Computed values

Compound & Symmetry & System & Functional & Remark & Result & experiment \\
\hline
AuCu3-type YIn$_3$ & Pm$\bar{3}$m, no. 221 & - & DFT (PBEsol) & doubtful & density of states within about 0.2 eV of the Fermi energy 0.470 states/eV per atom; mean magnitude of the group velocity on the Fermi surface 6.399 10⁵ m/s & - \\
ordered Si$_{0.125}$Ge$_{0.875}$ & Pmm2, no. 25 & (001) biaxial strain, ε = -0.5% & GFN1-xTB (tight binding) & - & total energy per atom referenced to zero strain 0.414 meV/atom; mean in-plane normal stress in the tension-positive convention -0.594 GPa & - \\
hafnium trisulfide (HfS$_3$) & P2$_1$/m, no. 11 & uniaxial strain ε = -2% along [001] & DFT (PBE) & - & theoretical minimum direct band gap 1.113 eV & HfS3 (monoclinic ZrSe3-type, P21/m): smallest direct gap = 2.3 eV (nanostructure, UV-vis-NIR absorption) \\
Rb$_2$CaH$_2$Cl$_2$ & P4/mmm, no. 123 & - & r²SCAN+D3(BJ) & doubtful & unit-cell edge length c 9.513 Å & - \\
MoTaTe$_4$ & P$\bar{6}$m2, no. 187 & (0001) biaxial strain, ε = +2% & DFT (PBEsol) & - & theoretical E$_{gap}$ 0.0 eV & - \\
Be$_5$Zr & P6/mmm, no. 191 & - & PW91 & - & density of states within about 0.2 eV of the Fermi energy 0.256 states/eV per atom & - \\
L10 NiCu & - & - & CHGNet 0.3.0 (machine-learned potential) & without LO-TO splitting & highest Γ-point phonon frequency 217 cm⁻¹ & - \\
KBiNb$_2$O$_6$ & Pmm2, no. 25 & - & DFT (PBEsol) & - & theoretical E$_{gap}$ 0.0 eV & - \\
ordered Mg$_{0.25}$Cd$_{0.5}$Zn$_{0.25}$O & Pm, no. 6 & uniaxial strain ε = +2% along [001] & DFT (PBEsol) & - & m$_e$* 0.14 m_e & - \\
CuSn$_3$O$_4$ & - & two-dimensional crystal, +6% in-plane uniaxial strain perpendicular to the shortest lattice vector, other dimensions fixed & PBEsol+D3 & - & density of states within about 0.2 eV of the Fermi energy 0.338 states/eV per atom; highest spin magnetic moment among all atomic sites 0.001 μB & - \\
Hf2N & P42/mnm & - & DFT (r2SCAN) & - & density 13.47 g/cc; mean nearest-neighbour distance 2.220 Å; lattice constant a 5.314 Å; unit-cell edge length c 3.240 Å; Hf-site bond length averaged over the 3 nearest neighbours 2.229 Å & - \\
In$_2$CuSn & P3m1, no. 156 & - & revPBE & - & density of states within about 0.2 eV of the Fermi energy 0.480 states/eV per atom; mean magnitude of the group velocity on the Fermi surface 8.737 10⁵ m/s & - \\
LuSi$_2$TaO$_8$ & I$\bar{4}$m2, no. 119 & - & DFT-LDA & - & V/N 11 Å³ per atom & - \\
strontium subnitride (Sr$_2$N) & R$\bar{3}$m, no. 166 & - & rev-vdW-DF2 & - & theoretical E$_{gap}$ 0.0 eV & - \\
Pt$_2$BeSi & Fm$\bar{3}$m, no. 225 & - & SevenNet-0 (machine-learned potential) & - & V/N 13 Å³ per atom & - \\
Pb$_3$Sn$_2$MgS$_6$ & P4mm, no. 99 & pressure: 0.5 GPa & DFT-LDA & - & V/N 23 Å³ per atom & - \\